DFT results

Task: estimate the RPBE result for CoSi (#62) (remark: doubtful: it includes the strain energy of another functional's geometry).
Answer: formation energy from the elements -0.43 eV atom⁻¹
In the lab, CoSi (FeSi type, P213) shows a formation enthalpy of -24 kcal/mol.

Q: What does PBE give for ReSSe (#164) (in the WSSe lattice)?
A: The electronic DOS in a window of about ±0.2 eV centered on the Fermi energy is 0.701 states/eV per atom.

Task: estimate the PBEsol result for ordered Cd<sub>0.25</sub>Zn<sub>0.75</sub>S<sub>0.75</sub>Te<sub>0.25</sub> (#156).
Answer: volume per atom 22.7 Å3/atom

Q: What does MACE-MPA-0 (machine-learned potential) give for CoNiCu<sub>2</sub> (#25) ([100] axis strained uniaxially by +1%)?
A: The volume per atom is 11.4 Å3/atom.

Task: estimate the PBE result for a 2D form of P (in-plane ε<sub>xx</sub> = ε<sub>yy</sub> = -0.8%).
Answer: lowest zone-center optical phonon frequency (negative if imaginary) 134.0 cm⁻¹

Task: estimate the MS2 result for a 2D form of SnTe<sub>2</sub>.
Answer: work function 5.19 eV

Q: What does RPBE give for AgCrO<sub>2</sub> (#12) (in the NaCrO<sub>2</sub> lattice)?
A: The net magnetization is 0.00 μ_B/atom.

Q: What does PBEsol give for TiWSi<sub>4</sub> (#38)?
A: The electronic DOS in a window of about ±0.2 eV centered on the Fermi energy is 0.541 states/eV per atom.

Task: estimate the PET-OMat-S (machine-learned potential) result for SnGe3Te4 (R-3m).
Answer: bulk modulus K 41 GPa
As measured, SnGe3Te4 (alloy, R3m) has a bulk modulus of 34 GPa (resonant ultrasound spectroscopy at room temperature).

Task: estimate the PBEsol result for Mn3IrN (Pm-3m) (+1% biaxial strain in the (001) plane, other dimensions held) (remark: doubtful).
Answer: mean nearest-neighbor separation 2.020 Å, shortest Mn–neighbor distance in the first coordination shell 1.856 Å and longest Mn–neighbour distance in the first coordination sphere 1.875 Å

Q: What does PBEsol give for ordered Ga<sub>0.5</sub>In<sub>0.5</sub>N (#166) (ε<sub>biax</sub> = -2.4% in the (0001) plane)?
A: The elastic strain energy is 19.31 meV/atom and the avg. in-plane stress (+ = tension) is -12.04 GPa.

Task: estimate the PBE0 result for Rb<sub>5</sub>PBr<sub>2</sub> (#123).
Answer: computed direct gap E<sub>g</sub>,dir 1.735 eV